* Tl<sub>2</sub>Pb<sub>2</sub>Se<sub>3</sub> in C2/m: r2SCAN+rVV10 total magnetic moment per atom 0.00 μB per atom
* Bi<sub>2</sub>SbTe<sub>3</sub> in P-3m1, neutral antimony vacancy defect, Sb-rich: r2SCAN+rVV10 ΔE<sub>f</sub> 1.84 eV
* ZrSiO3 in R-3: r2SCAN+U+rVV10 ΔE<sub>f</sub> -2.82 eV atom⁻¹
* face-centered cubic platinum, neutral single vacancy: r2SCAN+rVV10 vacancy-induced change in total magnetic moment 0.00 μB
* La<sub>3</sub>AlO<sub>6</sub>(010) surface in Cmc2<sub>1</sub>: r2SCAN+rVV10 IE (semilocal DFT) 5.69 eV, E<sub>vac</sub> − E<sub>CBM</sub> (semilocal DFT) 1.00 eV
* ordered BaZr<sub>0.75</sub>Ti<sub>0.25</sub>O<sub>3</sub> in I4mm: r2SCANh calculated energy gap 3.97 eV
* bismuth tungstate in Aea2: HSE06 V/N 14.1 A^3/atom; vs experiment: Bi2WO6 (Pca21): volume = 13.55 Å³/atom (diffraction)
* IrSbS in Pca2<sub>1</sub>, neutral sulfur vacancy defect: r2SCAN vacancy-induced change in total magnetic moment 0.00 μB
* ordered Mg<sub>0.5</sub>Hg<sub>0.5</sub>Te<sub>0.5</sub>Se<sub>0.5</sub> in R3m: r2SCAN+rVV10 V/N 30.5 A^3/atom
* magnesium silicide in Fm-3m, interstitial silver atom: r2SCAN, against HSE06's band edges depth of the donor charge transition level from the CBM 0.05 eV, min(E<sub>T</sub> − E<sub>V</sub>, E<sub>C</sub> − E<sub>T</sub>) for the deepest defect level 0.05 eV
* SrHf(BO<sub>3</sub>)<sub>2</sub>(01-12) surface in R-3: r2SCAN+rVV10 E<sub>vac</sub> − E<sub>CBM</sub> (semilocal DFT) 1.87 eV, IE (semilocal DFT) 7.73 eV
* Pd5TlS in P4/mmm, (112) surface: r2SCAN E<sub>vac</sub> − E<sub>F</sub> 4.64 eV
* Bi2(SO3)3 in P21/c: HSE06 calculated direct band gap 4.78 eV, calculated electronic band gap E<sub>g</sub> with SOC included 3.67 eV, volumetric mass density 5.04 g/cm^3, formation energy with respect to competing phases 101 meV/atom
* ordered TbGe0.25Si0.75 (111) surface in Pmm2, #25: r2SCAN surface energy γ 1.15 J/m2
* AgMg<sub>2</sub>GaS<sub>4</sub> in Pmn2<sub>1</sub>, neutral silver vacancy defect, Ag-rich: r2SCAN+rVV10 ΔE<sub>f</sub> 1.80 eV
* Ba<sub>7</sub>Bi<sub>3</sub>O<sub>2</sub> in I4/mmm: r2SCAN+rVV10 ΔE<sub>f</sub> -1.73 eV atom⁻¹
* Fe<sub>2</sub>O<sub>2</sub>(TeO<sub>3</sub>) in P2<sub>1</sub>/c, neutral iron vacancy defect: r2SCAN+U vacancy-induced change in total magnetic moment 4 μB
* BaHf<sub>7</sub>RuO<sub>16</sub> in P1: r2SCAN (remark: the magnetic order is undecided) maximum magnetic moment on an individual atom 2.83 μB, magnetization 0.15 T, energetic preference for ferromagnetism over the lowest-lying alternative ordering 0.0 meV per magnetic atom
* SmCr<sub>4</sub>Al<sub>8</sub> in I4/mmm: r2SCAN+rVV10 particle elongation (Gibbs–Wulff construction) 1, Wulff shape flatness 1, Wulff area ratio A<sub>hkl</sub>/A<sub>total</sub> for the dominant form 27 %, Wulff-averaged surface energy 1.80 J/m2, formation energy at a particle size of 5 nm -0.074 eV atom⁻¹, sphericity of the Wulff shape 0.97
* YZrNi<sub>2</sub> in Pmma: r2SCAN total magnetic moment per atom 0.00 μB per atom
* G-phase Mg<sub>6</sub>Ni<sub>16</sub>Si<sub>7</sub>: r2SCAN volumetric mass density 6.05 g/cm^3, E<sub>coh</sub> 4.58 eV atom⁻¹, DOS(E<sub>F</sub>) 0.582 per eV per atom
* Sr<sub>2</sub>DyTaO<sub>6</sub> in P2<sub>1</sub>/c: HSE06 (remark: 4f levels left out) calculated direct band gap 5.54 eV
* CsSbCl<sub>4</sub> in C2/m: DD-r2SCANH with spin-orbit coupling calculated energy gap 5.30 eV
* SnTe5 in P-3m1, (0001) surface: r2SCAN+rVV10 surface energy γ 0.19 J/m2
* ordered Hg<sub>0.5</sub>Cd<sub>0.25</sub>Zn<sub>0.25</sub>S(001) surface in I-42m: r2SCAN+rVV10 E<sub>vac</sub> − E<sub>CBM</sub> (semilocal DFT) 4.97 eV, IE (semilocal DFT) 5.72 eV
* ZrV2O7 in Pa-3: HSE06 calculated energy gap 4.14 eV; vs experiment: optical gap = 2.05 eV (ceramic, 298 K, UV-vis absorption)
* LaVN<sub>3</sub> in P1: HSE06 calculated direct band gap 2.01 eV, calculated electronic band gap E<sub>g</sub> with SOC included 1.62 eV
* scandium dioxide in C2/m: r2SCANh calculated energy gap 4.89 eV
* Ta2Cr3Si in P63/mmc: PBEsol total magnetic moment per atom 0.00 μB per atom
* DyZrSb in I4/mmm: r2SCAN (remark: 4f moments left out; the magnetic order is undecided) total magnetic moment per atom 0.00 μB per atom
* Pd<sub>5</sub>GeSb in P4/mmm: r2SCAN+rVV10 V/N 16.0 A^3/atom
* Nb<sub>5</sub>S<sub>4</sub>(110) surface in I4/m: r2SCAN surface energy γ 0.91 J/m2